Calculated properties

tetragonal zinc tin diphosphide (P-4m2, no. 115) by HSE06 -> computed lowest direct band-gap energy E_dir 1.407 eV; vs experiment: ZnSnP2 (I-42d): band gap = 1.45 eV (298 K)
chalcopyrite silver aluminum disulfide (I-42d, no. 122) by LDA (VWN) -> computed lowest direct band-gap energy E_dir 1.758 eV; vs experiment: band gap = 3.13 eV (chalcopyrite)
rhombohedral InGa4PAs4 (R3m, no. 160), under 1 GPa pressure by r²SCAN -> computed lowest direct band-gap energy E_dir 0.620 eV
hexagonal germanium(IV) sulfide (P63mc, no. 186) by HSE06+D3(BJ) -> computed lowest direct band-gap energy E_dir 1.710 eV
rock-salt CsF (Fm-3m), +1.6% uniaxial strain along [001] by GW (G₀W₀@PBE) -> computed lowest direct band-gap energy E_dir 8.546 eV
orthorhombic Pb5Se4Te (Immm, no. 71) by HSE06 -> computed lowest direct band-gap energy E_dir 0.589 eV
monoclinic Pb2Zn2S3Te (Pm, no. 6), at the lattice parameters of Pb2Cd2S3Te by HISS -> computed lowest direct band-gap energy E_dir 2.390 eV
monoclinic BaAsBS4 (C2/m, no. 12) by HSE06 -> computed lowest direct band-gap energy E_dir 3.193 eV
hexagonal RbBeP (P63/mmc, no. 194), at the lattice parameters of KBeP by sX-LDA -> computed lowest direct band-gap energy E_dir 1.447 eV
monoclinic NaLiAu2Pb2Te4 (P2, no. 3), uniaxially strained by -3% along [100] by PBEsol -> computed lowest direct band-gap energy E_dir 1.184 eV
RbLi2InBr5Cl (P1), at 4 GPa by HSE06 -> computed lowest direct band-gap energy E_dir 4.383 eV
rhombohedral MgCd3SSe3 (R3m, no. 160), +2% biaxial (0001) strain at constant perpendicular cell length by HSE06 -> computed lowest direct band-gap energy E_dir 1.775 eV, elastic strain energy 7.906 meV/atom, average of the two in-plane principal stresses (tension taken as positive) 2.216 GPa
KLiCu2Br4 (I222), -1% uniaxial strain along [010] by PBEsol -> computed lowest direct band-gap energy E_dir 2.755 eV
MgSiO3 post-perovskite (Cmcm), +1% uniaxial strain along [010] by r²SCAN+D4 -> computed lowest direct band-gap energy E_dir 6.022 eV; vs experiment: unstrained MgSiO3 (enstatite, Pbca): band gap = 8.8 eV (300 K, normal-incidence specular reflectance)
monoclinic Ge2BiGaSe5 (Cm, no. 8), at the lattice parameters of Ge2BiSbSe5 by GW (G₀W₀@r²SCAN) -> computed lowest direct band-gap energy E_dir 1.182 eV
tetragonal LaVO4 (I41/amd), +3% uniaxial strain along [001], other dimensions held by HSE06 -> computed lowest direct band-gap energy E_dir 4.487 eV
half-Heusler HfPtGe (F-43m), +1.2% uniaxial strain along [001] by HSE06 -> computed lowest direct band-gap energy E_dir 1.940 eV, elastic strain energy 1.188 meV/atom, uniaxial stress (tension positive) 1.651 GPa
monoclinic Rh4As4Te3S (Cm, no. 8), at the lattice parameters of Rh4As4Se3S by HISS (remark: doubtful) -> computed lowest direct band-gap energy E_dir 0.690 eV
tetragonal barium triselenide (P-421m, no. 113), under 1 GPa pressure by HSE06 -> computed lowest direct band-gap energy E_dir 2.030 eV; vs experiment: BaSe3 (P-421m) at ambient pressure: smallest direct gap = 1.7 eV (powder, optical absorption edge)
tetragonal Ga2AlPSb2 (I-4m2, no. 119), at the lattice parameters of Ga2AlPAs2 by HSE06 -> computed lowest direct band-gap energy E_dir 1.048 eV
tetragonal Sn4S2SeTe (P4mm, no. 99) by LAK -> computed lowest direct band-gap energy E_dir 0.555 eV
chalcopyrite magnesium germanium diphosphide by r²SCAN+SOC -> computed lowest direct band-gap energy E_dir 1.729 eV; vs experiment: MgGeP2 (sphalerite, F-43m): band gap = 2.0 eV
MgZnIn4O8 (R3m) by vdW-DF-cx -> computed lowest direct band-gap energy E_dir 1.279 eV
orthorhombic scandium oxide fluoride (Pnma, no. 62) by PBEsol -> computed lowest direct band-gap energy E_dir 5.104 eV
tetragonal ScAlN2 (P4/mmm, no. 123), +3.6% biaxial (001) strain at constant perpendicular cell length by PBEsol -> computed lowest direct band-gap energy E_dir 0.690 eV
KSnFI2 (P21/m), +3% biaxial strain in the (001) plane, other dimensions held by GW (G₀W₀@r²SCAN) -> computed lowest direct band-gap energy E_dir 4.051 eV
CsLiSnBr4Cl2 (C2), -2% biaxial strain in the (001) plane by HSE06 -> computed lowest direct band-gap energy E_dir 3.483 eV, elastic strain energy 2.123 meV/atom, average of the two in-plane principal stresses (tension taken as positive) -0.480 GPa
tetragonal silicon(IV) selenide (I-42d, no. 122), at the lattice parameters of GeSe2 by HSE06@PBE -> computed lowest direct band-gap energy E_dir 3.379 eV
rhombohedral MgBeZn2Te4 (R3m, no. 160) by optB88-vdW -> computed lowest direct band-gap energy E_dir 1.542 eV
monoclinic Mg2BeO3 (Cc, no. 9) by HSE06 -> computed lowest direct band-gap energy E_dir 5.925 eV
orthorhombic GaAl5P6 (Pmm2, no. 25) by DD-PBE0 -> computed lowest direct band-gap energy E_dir 2.203 eV
monoclinic Li2Ga2S3Se (C2, no. 5) by DD-r²SCANH -> computed lowest direct band-gap energy E_dir 4.658 eV